Within PBE0, ordered Mg0.5Zn0.5O [No. 12] ([010] axis strained uniaxially by +2%) is found to have a calculated smallest direct gap of 4.478 eV. In the lab, Mg0.5Zn0.5O (alloy, P63mc) shows a band gap of 4.5 eV (film). Within PBEsol, ordered In0.5Al0.5P [No. 216] is found to have a density of 3.708 g/cm³, a mean distance to the nearest neighbour of 2.419 Å and a lattice constant a of 11.34 Å.